AgCd2GaSe4 (Cm), (010) surface, 10.4 Å film by HSE => calculated minimum direct energy gap 1.871 eV [lab value: bulk AgCd2GaSe4 (Pmn21): band gap 1.7 eV (293 K, optical absorption edge)]
HgSnS(010) surface (P2$_1$/m, monoclinic), thickness t = 9.9 Å by rMS-RPBEl => calculated minimum direct energy gap 0.474 eV